formula, symmetry, system, method, remark, result, observed
orthorhombic perovskite SrZrO₃, Pnma, "P on the O site (P_O) (site 2 of 2), 8.33% P doping", HISS, -, computed largest eigenvalue gap in the neighborhood of the Fermi level 1.956 eV; computed highest occupied to lowest unoccupied eigenvalue gap 1.956 eV; total magnetic moment per cell 1 Bohr magnetons; highest spin magnetic moment among all atomic sites 0.546 Bohr magnetons, -
hexagonal GaTe, P6₃/mmc, "Ge on the Te site (Ge_Te), on 1 of 16 sublattice sites", HSE06+D3(BJ), -, computed largest eigenvalue gap in the neighborhood of the Fermi level 0.934 eV; computed highest occupied to lowest unoccupied eigenvalue gap 0.934 eV, "GaTe (P63/mmc): smallest direct gap = 1.45 eV (film, optical transmission)"
zincblende InSb, -, -, HSE06 hybrid DFT, -, computed largest eigenvalue gap in the neighborhood of the Fermi level 0.364 eV; computed highest occupied to lowest unoccupied eigenvalue gap 0.364 eV, "band gap = 0.18 eV (sphalerite, at Γ)"
ordered CdSe₀.₅Te₀.₅, Pmc2₁, "S on the Se site (S_Se), on 1 of 8 sublattice sites", GW (G0W0@r2SCAN), -, computed largest eigenvalue gap in the neighborhood of the Fermi level 1.278 eV; computed highest occupied to lowest unoccupied eigenvalue gap 1.278 eV, -
Cu₃N, Pm3̄m, "F on the N site (F_N), on 1 of 8 sublattice sites", r2SCAN+rVV10, -, computed largest eigenvalue gap in the neighborhood of the Fermi level 0.304 eV; computed highest occupied to lowest unoccupied eigenvalue gap 0.304 eV, "undoped Cu3N (anti-ReO3, Pm-3m): optical gap = 1.92 eV (UV-vis absorption)"
In₅AlSb₆, P3m1, "As on the Sb site (As_Sb) (site 4 of 6), on 1 of 18 sublattice sites", revM11, -, computed largest eigenvalue gap in the neighborhood of the Fermi level 4.123 eV; computed highest occupied to lowest unoccupied eigenvalue gap 4.123 eV, -
O₂I, P2₁/c, "neutral interstitial O (Oᵢ), 24-site supercell", HSE06+D3(BJ), -, computed largest eigenvalue gap in the neighborhood of the Fermi level 2.745 eV; computed highest occupied to lowest unoccupied eigenvalue gap 2.745 eV, -
Ga₇AlSiAs₇, P1, dopants on mutually distant sites, HSE06 hybrid DFT, -, computed largest eigenvalue gap in the neighborhood of the Fermi level 1.472 eV; computed highest occupied to lowest unoccupied eigenvalue gap 0.000 eV, -
CsVMo₂O₈, P3̄, "W on the Mo site (W_Mo), on 1 of 6 sublattice sites", r2SCAN0, "doubtful: the cells may differ in a second way, such as a distortion that only some of them made, so their differences needn't come from the stated change", computed largest eigenvalue gap in the neighborhood of the Fermi level 3.715 eV; computed highest occupied to lowest unoccupied eigenvalue gap 3.715 eV, -
ordered BeSnP₀.₅As₁.₅, C2, "Si on the P site (Si_P), on 1 of 6 sublattice sites", TM, -, computed largest eigenvalue gap in the neighborhood of the Fermi level 0.775 eV; computed highest occupied to lowest unoccupied eigenvalue gap 0.000 eV, -
Cu₃PSe₄, Pmn2₁, "Pd on the Cu site (Pd_Cu) (site 1 of 2), on 1 of 12 sublattice sites", HSE06 hybrid DFT, -, computed largest eigenvalue gap in the neighborhood of the Fermi level 0.877 eV; computed highest occupied to lowest unoccupied eigenvalue gap 0.000 eV, undoped Cu3PSe4 (Pmn21): band gap = 1.35 eV (optical band gap)
HfGe₃Si₂N₈, R3m, -, HSE06 hybrid DFT, -, computed largest eigenvalue gap in the neighborhood of the Fermi level 3.047 eV; computed highest occupied to lowest unoccupied eigenvalue gap 3.047 eV, -